According to PET-OMat-S (machine-learned potential), a neutral Si-on-C antisite in Si2CGe (Cm) (under +2% of biaxial strain in the (10-10) plane (on the ordered crystal's own axes), 32-atom cell, from the pure elements) has a defect formation energy of -0.87 eV. According to GGA-PBE, a wurtzite cadmium telluride(10$\bar{1}$0) slab (4.0 Å thick) has an electron affinity of 3.68 eV. In the lab, CdTe (zinc blende, F-43m) shows an electron affinity of 4.28 eV (300 K). At the GGA-PBEsol level, a zinc-blende ZnS(110) slab (F$\bar{4}$3m, No. 216) (13.3 Å thick) shows an ionisation energy of 6.03 eV. As measured, it has an ionisation energy of 7.5 eV ((110) face, photoemission). At the r²SCAN level, a substitutional Si impurity at the Al site in Be$_{2}$Ir$_{4}$GaAl (R$\bar{3}$m, No. 166) (on 1 of 4 sublattice sites) shows a substitution energy E$_{sub}$ of -0.06 eV. According to GGA-PBEsol, ordered TiSi$_{0.75}$Ge$_{0.25}$ (P2/m, No. 10) has a cell parameter a of 4.289 Å, a lattice constant b of 3.617 Å and a unit cell dimension c of 7.541 Å. At the GGA-PBE level, a neutral vacancy on the Ni sublattice in L12 MnNi$_{3}$ (32-atom supercell) shows an average DOS within approximately ±0.4 eV of the Fermi level of 1.074 states/eV per atom, a spin polarization around the Fermi energy of -4.98 %, a net magnetic moment of the simulation cell (spin only) of 39.54 μ_B and a largest atomic spin magnetic moment of 3.292 μ_B. According to MS2, a substitutional Ga impurity at the Ge site in ordered Si$_{0.5}$Ge$_{0.5}$O$_{2}$ (Cmmm, No. 65) (-2.25% equibiaxial strain parallel to (001), a {001} plane of the underlying tetragonal lattice, Ga doping level 25%) has a theoretical widest DOS gap near the Fermi level E$_{F}$ of 4.026 eV and a theoretical E$_{LUMO}$ − E$_{HOMO}$ of 0.000 eV. According to SCAN, an ultrathin sheet of ordered Sn$_{0.5}$Ge$_{0.5}$Se (Pmc2$_{1}$, No. 26) (number of layers: 3) has a hole effective mass (harmonic mean over directions) of 0.256 m_e.